Calculations on PbCdZnSe3 (space group P3m1) with DFT-PBEsol yield a hole mass (harmonic mean over directions) of 0.586 m_e.
With DFT (r2SCAN), we obtain for AlBIn2N4 (space group P-6m2) a density of states within about 0.2 eV of the Fermi level of 0.024 states/eV per atom.
With DFT (LDA), we obtain for CrO3W (space group R-3c) a density of states within about 0.2 eV of the Fermi level of 0.681 states/eV per atom, a spin polarisation near the Fermi level of 26.67 % and a largest spin moment on one atom of 3.945 μB.
With DFT-PBEsol, we obtain for CoMoSi (space group Pnma) a volume of 12.3 Å³/atom.
With BEEF-vdW, we obtain for Al4Fe5Si (space group P4/mmm) (remark: doubtful: it includes the strain energy of another functional's geometry) a formation energy of -0.37 eV/atom.
With PET-OMat-S (machine-learned potential), we obtain for Co2FeSi (space group Fm-3m) a longitudinal speed of sound in a polycrystal of 6.016 km/s, a transverse speed of sound in a polycrystal of 2.956 km/s and an elastic Debye temperature of 443.2 K.
With r2SCANh, we obtain for Cd3Hg2O6Zn (space group C2/m) (C2/m order with 33% unlike pairs) a computed band gap of 1.37 eV.
With rigid-ion Morse (force field), we obtain for Co2MgO3 (space group C2/m) a bulk modulus of 162 GPa.
With r2SCAN+D3(BJ), we obtain for GeO4Zr (space group P4/nbm) (+1% biaxial strain in the (001) plane) a volume of 10.4 Å³/atom. In experiments on unstrained GeO4Zr (I41/a), the volume is 10.41 Å³/atom (diffraction).
Calculations on ScGaO3 (space group P63/mmc) with WC yield a mean electron effective mass of 0.27 m_e.
With DFT (r2SCAN), we obtain for TaNb11 (space group Immm) (-1% biaxial strain in the (010) plane) a volume of 17.9 Å³/atom.
With DFT-PBEsol, we obtain for Cd2K2SrTe4 (space group C2/m) (-0.8% biaxial strain in the (010) plane) a mean electron effective mass of 0.18 m_e.
Calculations on Fe3Mn4Pd (space group Fmmm) with DFT-PBEsol yield a density of states within about 0.2 eV of the Fermi level of 1.472 states/eV per atom, a spin polarisation near the Fermi level of 40.16 % and a largest spin moment on one atom of 2.438 μB.
With DFT-PBEsol, we obtain for As3Ga5NP (space group Cm) (at 2 GPa) a volume of 19.0 Å³/atom.
With DFT-PBEsol, we obtain for AlCo3Mn2 (space group Cmmm) a net magnetic moment of 1.34 μB/atom.
With rVV10, we obtain for C2N2S2Se (space group Pnma) (at 0.5 GPa) a volume of 18.6 Å³/atom. Measurements on C2N2S2Se (Pnma) at ambient pressure find a volume of 20.37 Å³/atom (diffraction).
Calculations on GdNbO4 (space group I41/a) (+2.4% biaxial strain in the (001) plane) with CHGNet 0.3.0 (machine-learned potential) yield a volume of 13.6 Å³/atom.
Calculations on CaBi2HfO6 (space group R3) with DFT-PBEsol yield a formation energy of -2.36 eV/atom.
Calculations on Ag5Ni3 (space group P2/m) with N12 yield a formation energy of 0.15 eV/atom.
With PET-OMat-S (machine-learned potential), we obtain for Rh2ScTi (space group P4/mmm) a formation energy of -0.86 eV/atom.
With DFT (r2SCAN), we obtain for RuCu3Al4 (space group P4/mmm) a volume of 13.0 Å³/atom.
With r2SCAN+rVV10, we obtain for Cl2Hg (space group Cmc21) (on the lattice of HgBr2) (remark: doubtful) a hole mass (harmonic mean over directions) of 1.570 m_e.
Calculations on C18H12CuS12 (space group P-1) (+0.75% biaxial strain in the (010) plane) with HSE06+D3(BJ) yield a density of states within about 0.4 eV of the Fermi level of 0.109 states/eV per atom, an energy relative to the unstrained cell of 0.153 meV/atom and a mean in-plane stress, positive in tension of 0.249 GPa.
With SevenNet-0 (machine-learned potential), we obtain for Al3In2P7Tl2 (space group R3m) (remark: without LO-TO splitting) a highest zone-center phonon frequency of 413 cm-1.